Calculated properties

With DD-r2SCANH with spin-orbit coupling, we obtain for strontium tungstate (I4<sub>1</sub>/amd, tetragonal) a calculated bandgap energy of 8.03 eV. With hybrid DFT (HSE06), we obtain for CsTaSe5 (C2) a calculated bandgap energy of 0.80 eV. Calculations on LuPt (Fm-3m, cubic) with DFT (r2SCAN) yield a calculated bandgap energy of 0.00 eV. Calculations on RbTlPbO<sub>2</sub> (P2<sub>1</sub>/c, monoclinic) with DFT (r2SCAN) yield a calculated bandgap energy of 1.73 eV. Calculations on InTaO<sub>3</sub> (Pm-3m, cubic) with hybrid DFT (HSE06) yield a calculated bandgap energy of 0.41 eV. Calculations on GdRh2Si2 (I4/mmm) with DFT (r2SCAN) yield a calculated bandgap energy of 0.00 eV. As measured, GdRh2Si2 (I4/mmm) has a band gap of 0 eV (a metal, no gap). Calculations on LaHf<sub>4</sub>Zn<sub>8</sub> (P6/mmm, hexagonal) with DFT (r2SCAN) yield a calculated bandgap energy of 0.00 eV. Calculations on LiAgIn2Te4 (I-42m) with HSEsol yield a calculated bandgap energy of 1.24 eV.